DFT results

Compound & Space group & Case & observed & Method & Remark & Result \\
\hline
La4Ti3O12 & R-3 & - & volume 12.33 Å³/atom (diffraction) & HSEsol & - & atomic volume 11.9 Å³/atom \\
ZrPdSi(001) & Pnma & - & - & GGA-PBEsol & - & surface formation energy 2.30 J/m2 \\
Sc10Ga3Sb3 & P-62m & - & - & r²SCAN & the magnetic order is undecided & magnetic moment per atom 0.05 μB/atom \\
Sc5SbSe5 & C2/m & - & - & r²SCAN & - & formation energy from the elements -1.76 eV atom⁻¹ \\
SrBiVO5 & Pbca & - & - & r²SCAN+U & - & incompressibility 69 GPa \\
ReIr & P-6m2 & - & - & r²SCAN & - & incompressibility 398 GPa \\
L10 iron platinum(101) & - & - & - & r²SCAN & on (101), next to Fe, at a higher saddle than the lowest, with the bond at 1.64 Å & H2S dissociation TS energy (r2SCAN) -0.418 eV \\
Ba2ZrO3 & Immm & - & - & r²SCAN & - & elongation of the equilibrium morphology 1.34; flatness of the crystal's equilibrium form 1.27; percentage area of the main crystallographic form in the equilibrium habit 43 %; weighted surface energy of the Wulff shape 0.654 J/m2; formation energy ΔE_f for a 5 nm crystallite -2.766 eV atom⁻¹; sphericity of the equilibrium crystal shape 0.85 \\
Fe21Al2B6 & Fm-3m & - & - & r²SCAN & - & ρ 7.05 g/cm3; E_hull (compound itself excluded from the hull) 44 meV atom⁻¹; E_coh per atom 5.07 eV atom⁻¹; DOS at E_F 0.60 per eV per atom \\
Ba3BiAs4 & Immm & - & - & r²SCAN+rVV10 & - & atomic volume 33.3 Å³/atom \\
Ca12V7MoO32 & P1 & element: Mo & - & r²SCAN, initial state alone & - & average Mo 3d5/2 binding energy in the initial-state approximation 229.71 eV; span of 3d5/2 core-level energies over all molybdenum sites without final-state effects 0.00 eV \\
Fe8Ga(3-1-21) & R-3 & - & - & r²SCAN & - & surface formation energy 2.49 J/m2 \\